r2SCAN meta-GGA run on Ti3Si2 [P4/mbm] finished: unscreened plasma frequency = 3.5 eV, root-mean-square Fermi velocity = 0.31 ×10⁶ m/s, Fermi-level density of states g(E_F) summed over spin = 0.72 per eV per atom, electron–phonon coupling constant λ = 0.32, electron–phonon transport coupling constant λ_tr = 0.36, median phonon energy weighted by α_tr²F(ω)/ω = 26 meV
r2SCAN meta-GGA run on Hf4BiAsP2 [P-6m2] finished: unscreened plasma frequency = 2.5 eV, root-mean-square Fermi velocity = 0.46 ×10⁶ m/s, electron–phonon coupling-weighted log-average phonon energy ħω_log = 14 meV, root-mean-square phonon energy ħω_2 weighted by electron–phonon coupling = 20 meV, λ⟨(ħω)²⟩ = 73 meV², phonon energy at which the cumulative electron-phonon coupling λ(ω) reaches half its total = 14 meV
DFT (PBEsol) run on Mn3Pt5 [Cmmm] finished: plasma frequency of the majority-spin carriers = 3.4 eV, majority-spin density of states at the Fermi level = 0.20 per eV per atom, majority-spin electron–phonon coupling constant λ = 0.15, electron–phonon transport coupling constant λ_tr for majority-spin carriers = 0.15, ħω_p (minority spin) = 2.6 eV, minority-spin electronic density of states N_↓(E_F) = 0.26 per eV per atom
r2SCAN meta-GGA run on Nb4GaC2 [R-3m] finished: unscreened plasma frequency = 4.4 eV, root-mean-square Fermi velocity = 0.49 ×10⁶ m/s, electron–phonon coupling-weighted log-average phonon energy ħω_log = 21 meV, root-mean-square phonon energy ħω_2 weighted by electron–phonon coupling = 32 meV, λ⟨(ħω)²⟩ = 480 meV², phonon energy at which the cumulative electron-phonon coupling λ(ω) reaches half its total = 22 meV
PBEsol+SOC run on YAgSn [P63mc] finished: unscreened plasma frequency = 2.0 eV, root-mean-square Fermi velocity = 0.50 ×10⁶ m/s, electron–phonon coupling-weighted log-average phonon energy ħω_log = 13 meV, root-mean-square phonon energy ħω_2 weighted by electron–phonon coupling = 15 meV, λ⟨(ħω)²⟩ = 18 meV², phonon energy at which the cumulative electron-phonon coupling λ(ω) reaches half its total = 12 meV
PBEsol+SOC run on Sc4SbS2 [Cmcm] finished: unscreened plasma frequency = 2.1 eV, root-mean-square Fermi velocity = 0.30 ×10⁶ m/s, electron–phonon coupling-weighted log-average phonon energy ħω_log = 15 meV, root-mean-square phonon energy ħω_2 weighted by electron–phonon coupling = 22 meV, λ⟨(ħω)²⟩ = 120 meV², phonon energy at which the cumulative electron-phonon coupling λ(ω) reaches half its total = 17 meV
PBEsol+SOC run on Mg3Pt2Au [P4/mmm] finished: unscreened plasma frequency = 6.2 eV, root-mean-square Fermi velocity = 0.98 ×10⁶ m/s, electron–phonon coupling-weighted log-average phonon energy ħω_log = 10 meV, root-mean-square phonon energy ħω_2 weighted by electron–phonon coupling = 16 meV, λ⟨(ħω)²⟩ = 54 meV², phonon energy at which the cumulative electron-phonon coupling λ(ω) reaches half its total = 8.5 meV
r2SCAN meta-GGA run on TiRhPdCu [Pmmm] finished: unscreened plasma frequency = 2.8 eV, root-mean-square Fermi velocity = 0.46 ×10⁶ m/s, Fermi-level density of states g(E_F) summed over spin = 0.19 per eV per atom, electron–phonon coupling constant λ = 0.09, electron–phonon transport coupling constant λ_tr = 0.11, median phonon energy weighted by α_tr²F(ω)/ω = 23 meV
PBEsol+SOC run on Zr3PtCu2Al3 [P-62m] finished: Drude plasma frequency in the a direction = 2.1 eV, plasma energy along the c axis = 2.7 eV
r2SCAN meta-GGA run on Sc2AsS [R-3m] finished: unscreened plasma frequency = 4.9 eV, root-mean-square Fermi velocity = 0.69 ×10⁶ m/s, Fermi-level density of states g(E_F) summed over spin = 0.37 per eV per atom, electron–phonon coupling constant λ = 0.32, electron–phonon transport coupling constant λ_tr = 0.41, median phonon energy weighted by α_tr²F(ω)/ω = 24 meV
PBEsol+SOC run on SrPt4Ge12 [Im-3] finished: unscreened plasma frequency = 3.2 eV, root-mean-square Fermi velocity = 0.40 ×10⁶ m/s, Fermi-level density of states g(E_F) summed over spin = 0.47 per eV per atom, electron–phonon coupling constant λ = 0.83, electron–phonon transport coupling constant λ_tr = 0.82, median phonon energy weighted by α_tr²F(ω)/ω = 12 meV [measured: electron–phonon coupling constant 0.7 (polycrystal, by McMillan's formula, McMillan formula from Tc and calorimetric Debye temperature)]
r2SCAN meta-GGA run on Rh2GeAs [Pmc21] finished: unscreened plasma frequency = 3.6 eV, root-mean-square Fermi velocity = 0.69 ×10⁶ m/s, electron–phonon coupling-weighted log-average phonon energy ħω_log = 16 meV, root-mean-square phonon energy ħω_2 weighted by electron–phonon coupling = 18 meV, λ⟨(ħω)²⟩ = 81 meV², phonon energy at which the cumulative electron-phonon coupling λ(ω) reaches half its total = 14 meV
r2SCAN meta-GGA run on PdTi2S4 [C2/m] finished: unscreened plasma frequency = 2.0 eV, root-mean-square Fermi velocity = 0.35 ×10⁶ m/s, Fermi-level density of states g(E_F) summed over spin = 0.22 per eV per atom, electron–phonon coupling constant λ = 0.32, electron–phonon transport coupling constant λ_tr = 0.33, median phonon energy weighted by α_tr²F(ω)/ω = 16 meV
PBEsol+SOC run on ordered IrGa0.5Al0.5 [P4/mmm] finished: unscreened plasma frequency = 4.3 eV, root-mean-square Fermi velocity = 0.63 ×10⁶ m/s, electron–phonon coupling-weighted log-average phonon energy ħω_log = 9.5 meV, root-mean-square phonon energy ħω_2 weighted by electron–phonon coupling = 15 meV, λ⟨(ħω)²⟩ = 42 meV², phonon energy at which the cumulative electron-phonon coupling λ(ω) reaches half its total = 12 meV
r2SCAN meta-GGA run on ZrHg3 [Pm-3m] finished: unscreened plasma frequency = 4.7 eV, root-mean-square Fermi velocity = 0.47 ×10⁶ m/s, Fermi-level density of states g(E_F) summed over spin = 0.82 per eV per atom, electron–phonon coupling constant λ = 0.63, electron–phonon transport coupling constant λ_tr = 0.78, median phonon energy weighted by α_tr²F(ω)/ω = 7.4 meV
r2SCAN meta-GGA run on YB2C2 [P4/mbm] finished: unscreened plasma frequency = 5.2 eV, root-mean-square Fermi velocity = 0.77 ×10⁶ m/s, electron–phonon coupling-weighted log-average phonon energy ħω_log = 39 meV, root-mean-square phonon energy ħω_2 weighted by electron–phonon coupling = 54 meV, λ⟨(ħω)²⟩ = 1500 meV², phonon energy at which the cumulative electron-phonon coupling λ(ω) reaches half its total = 35 meV